| Formula | Space group | System | experiment | Functional | Remark | Result |
|---|---|---|---|---|---|---|
| Ga2Al3P2As3 | Imm2, no. 44 | - | - | PET-OMAD-S+D3(BJ) (machine-learned potential) | - | shear modulus (Hill average) 38.64 GPa; Young's modulus (Hill average) 99.26 GPa; Poisson's ratio (Hill average) 0.285; Vickers hardness (empirical estimate) 5.834 GPa; longitudinal speed of sound in a polycrystal 5.680 km/s; transverse speed of sound in a polycrystal 3.117 km/s |
| NaCl-type SnAs | - | (110) surface, 12.1 Å film | - | PBEsol+D3(BJ) | - | work function 4.50 eV |
| Ba2N (barium nitride) | R-3m, no. 166 | - | volume = 35.03 Å³/atom (293 K, diffraction) | GGA-PBEsol | - | volume 33.8 Å³/atom |
| Mg4Se3Te | Cm, no. 8 | (010) surface, 6.4 Å film | - | GGA-PBEsol | - | surface energy 0.48 J/m2 |
| Zn6Se3TeS2 | P2 | - | - | MACE-MPA-0 (machine-learned potential) | - | transverse speed of sound in a polycrystal 2.263 km/s; elastic Debye temperature 271.5 K |
| Ba2SnS4 | P21/c | Se substituting for S (site 1 of 4), 1 in 16 | - | HSE06@PBE | - | calculated widest gap near the Fermi level 2.796 eV; calculated gap between filled and empty levels 2.796 eV |
| TaVO5 (tantalum vanadium oxide) | P2_1/m, no. 11 | (010) surface, 7.4 Å film | - | r²SCAN | - | mean distance to the nearest neighbour 1.770 Å; distance between the film's outermost nuclei 6.278 Å; shortest distance between two atoms 1.609 Å |
| HfZrTiN3 | P3m1 | W substituting for Ti, 1 in 4 | - | rev-vdW-DF2 | doubtful: it includes the strain energy of another functional's geometry | substitution energy 3.28 eV |
| LiMg7 intermetallic | P-6m2, no. 187 | - | - | GGA-PBEsol | - | density of states within about 0.4 eV of the Fermi level 0.397 states/eV per atom |
| BiScAl2O6 | R3 | - | - | PBE0 | - | calculated widest gap near the Fermi level 4.920 eV; calculated gap between filled and empty levels 4.920 eV |
| IrRhNiAl3 intermetallic | P4mm, no. 99 | - | - | GGA-PBE | - | lowest optical phonon at the zone centre (negative if imaginary) 99.97 cm⁻¹ |
| HfTa2Nb2C5 | Imm2 | - | - | r²SCAN | - | formation energy -0.82 eV/atom |
| GaAlS3 (gallium aluminum sulfide) | Cc, no. 9 | (010) surface, 12.8 Å film | - | r²SCAN | - | ionization energy 6.70 eV |
| ZrOS | P213 | (001) surface, 5.7 Å film | - | GGA-PBEsol | - | ionization energy 5.47 eV |
| HfZr3O8 | Amm2 | Ta substituting for Zr (site 1 of 2), 1 in 6 | - | GGA-PBE | - | substitution energy 3.37 eV |
| rock-salt PbTe | Fm-3m | (001) surface, 19.3 Å film | - | GGA-PBEsol | - | mean distance to the nearest neighbour 3.089 Å; distance between the film's outermost nuclei 16.14 Å; shortest distance between two atoms 3.038 Å |
| Li2Mg3As2S | P4/mmm, no. 123 | Ge replacing As, 1 in 8 | - | GGA-PBE | - | substitution energy 1.47 eV |
| Pb4SnTe5 (lead tin telluride) | R-3m, no. 166 | (11-20) surface, 4.5 Å film | - | r²SCAN | - | surface energy 0.21 J/m2 |
| WMoTe4 | Pmn21 | sheet, 1 layer | - | LDA | doubtful: the result may have an error that comes from the set-up or the analysis | work function 4.67 eV |
| WMoC (tungsten molybdenum carbide) | Pna2_1, no. 33 | (010) surface, 6.1 Å film | - | optB88-vdW | - | density of states within about 0.2 eV of the Fermi level 0.726 states/eV per atom |
| InGaP2N4O2 | P1, no. 1 | - | - | revPBE | - | energy of mixing from GaPN2O and InPN2O in the Cm structure -1.235 meV/atom |
| alpha-W | - | (110) surface, 9.0 Å film | W (bcc, Im-3m): mean surface energy = 2.8 J/m² | GGA-PBEsol | - | surface energy 3.59 J/m2 |
| In3GaSe3S | P3m1 | neutral Ga vacancy, 32-atom cell | - | PBE+D4 | doubtful | net spin moment of the cell 0.958 μB |
| VW3 intermetallic | Cmmm, no. 65 | (010) surface, 6.7 Å film | - | r²SCAN | - | calculated band gap 0.00 eV |